Calculated properties

Crystal	Space group	System	Functional	Remark	Result	lab value
NaTaS3	#38	-	PW91	doubtful: it includes the strain energy of another functional's geometry	energy of formation -0.9 eV/atom	-
Zn8S4Se3Te	#156	-	Stillinger-Weber (force field)	-	volume 22 Å³/atom	-
GaAl3O6	#146	-	r²SCAN	-	bulk modulus 251 GPa	-
TiGa2AlP4	Pm	on the lattice of InGa2AlP4	LDA	-	density of states within about 0.2 eV of the Fermi level 0.505 states/eV per atom; largest spin moment on one atom 0.000 μB	-
Pb2Si3C5	Cm	-	PBEsol	-	theoretical smallest direct gap 1.048 eV	-
In3Ga4AlSe8	#156	-	LDA	-	theoretical smallest direct gap 0.431 eV	-
CoAgCu2	#123	-	LDA	-	density of states within about 0.2 eV of the Fermi level 0.879 states/eV per atom; spin polarisation near the Fermi level -68.79 %; largest spin moment on one atom 1.396 μB	-
TiSn3S7Se	#156	ε_[1-100] = -0.8%, uniaxial	PBE+D3(BJ)	doubtful: the gap is so narrow that the bands may be crossed or inverted	theoretical band gap 0.1 eV	-
PtS (platinum monosulfide)	#131	biaxially strained by +1.5% in the (100) plane	GW (G0W0@PBE)	-	theoretical band gap 1.0 eV	unstrained PtS (P42/mmc): optical gap = 0.8 eV (298 K)
CuSbF4	Cmmm	at 12 GPa	PBE	doubtful	density of states within about 0.2 eV of the Fermi level 0.456 states/eV per atom	-
Nb5Si3 (pentaniobium trisilicide)	#193	biaxially strained by -3% in the (11-20) plane, cell otherwise fixed	PBEsol	doubtful: the average over energy may be far from the value at the Fermi level itself, and can even change the other way	density of states within about 0.4 eV of the Fermi level 0.656 states/eV per atom	-
CdZnCl4	-	freestanding sheet, strained +3.6% along both in-plane axes	HSE06@PBE	-	electron affinity 3.9 eV	-
CuInSe2	Pmn21	-	SevenNet-l3i5 (machine-learned potential)	-	volume 26 Å³/atom	CuInSe2 (I-42d): volume = 24.26 Å³/atom (diffraction)
InGaTe2	#156	-	PET-OMAD-S+D3(BJ) (machine-learned potential)	-	volume 30 Å³/atom	-
Zr3CN	R-3	+1.6% uniaxial strain along [0001], other dimensions held	PBEsol	-	density of states within about 0.2 eV of the Fermi level 0.720 states/eV per atom; energy relative to the unstrained cell 3.950 meV/atom; uniaxial stress, positive in tension 5.405 GPa	-
Ni4GeSi3	#36	at the lattice parameters of Pt4GeSi3	r²SCAN	-	density of states within about 0.4 eV of the Fermi level 0.373 states/eV per atom	-
TiMoTe4	P-3m1	-	revTPSS	-	density of states within about 0.4 eV of the Fermi level 0.402 states/eV per atom	-
TiCrN2	#164	biaxially strained by +1% in the (0001) plane	PBE	-	density of states within about 0.4 eV of the Fermi level 0.513 states/eV per atom; spin polarisation near the Fermi level 28.04 %; largest spin moment on one atom 2.473 μB	-
PtTe	P63mc	-	PET-OMat-S (machine-learned potential)	-	energy relative to the R-3m structure 245.0 meV/atom	-
In2Cd	#139	-	LDA	-	density of states within about 0.2 eV of the Fermi level 0.422 states/eV per atom	-
cubic strontium hafnate	-	-	PBEsol	-	mean electronic relative permittivity 4.432; long-wavelength refractive index (mean over directions) 2.105; birefringence (extraordinary less ordinary index) 0.000	-
YScAl4N6	#8	biaxially strained by +1.5% in the (001) plane, cell otherwise fixed	SCAN	-	theoretical band gap 1.8 eV	-
antifluorite Mg2Sn	Fm-3m	on the lattice of Mg2Pb	WC	-	bulk modulus 38 GPa	unstrained Mg2Sn (Fm-3m): bulk modulus = 41 GPa
MgCdZn4O6	Cm	-2.4% uniaxial strain along [010], other dimensions held	PBE+D3(BJ)	-	mean electron mass 0.16 m_e	-
K2TaSbO6	#148	at the lattice parameters of Ag2TaSbO6	PBE	-	mean distance to the nearest neighbour 2.135 Å; mean distance from the K site to its 3 nearest neighbours 2.778 Å	-
Ag3CuIn8	#21	ε_[100] = -1.6%, uniaxial	PBE	doubtful	energy relative to the unstrained cell 0.649 meV/atom	-
CuAlTi2O6	R3	-2% uniaxial strain along [1-100]	PBE	-	volume 10 Å³/atom	-
Ge2BiSb3Te8	#6	biaxially strained by -2.4% in the (001) plane	HSE06@PBE	doubtful: the step to a band edge, which was taken from another method's bands, may not hold here	theoretical smallest direct gap 0.283 eV	-
GeBiSbTe4	-	freestanding sheet, strained +2% along both in-plane axes	HSE06	doubtful	electron affinity 4.7 eV	-
WSSe	-	sheet	HSE06@PBE	doubtful	electron affinity 3.6 eV	-
InLiO	P4/mmm	-	rev-vdW-DF2	-	volume 14 Å³/atom	-
Fe7Pt8Ni	#65	biaxially strained by -3% in the (001) plane	MACE-MPA-0 (machine-learned potential)	-	energy relative to the unstrained cell 28.64 meV/atom; mean in-plane stress, positive in tension -11.21 GPa	-